Calculated properties

crystal  space group  case  theory  volume [Å³/atom]  measured
TiCrC  R3m, no. 160  -  MACE-MPA-0 (machine-learned potential)  11.0  -
KBiO2  R-3m, no. 166  -  MACE-MPA-0 (machine-learned potential)  18.2  KBiO2 (C2/c): volume 18.92 Å³/atom (diffraction)
Li8SnO6  R-3  -  GGA-PBEsol  8.8  volume 8.77 Å³/atom (diffraction)
AuCu3-type ThSn3  -  -3% biaxial strain in the (001) plane  r²SCAN  26.2  unstrained ThSn3 (Pm-3m): volume 26.31 Å³/atom (diffraction)
KNaCr2Se4  C2/m, no. 12  spins alternating (010) planes  vdW-DF-cx  21.9  -
ZnSnN2  R-3m, no. 166  -  PBE+D3(BJ)  11.5  -
LaCrCo4  Immm, no. 71  -  GGA-PBE  14.8  -
CdHg2ZnS4  Amm2  -  Stillinger-Weber (force field)  23.7  -